Calculated properties

We ran DFT (PBE) on GeZn2O3 in C2 and found that its calculated smallest direct gap is 2.471 eV. When TiO2 (titanium dioxide) in P4_2/nmc (fixed HfO2 cell) is calculated with HSEsol, the calculated smallest direct gap is 3.491 eV. As measured, unstrained TiO2 (anatase, I41/amd) has a smallest direct gap of 3.98 eV (experiment quoted from earlier work).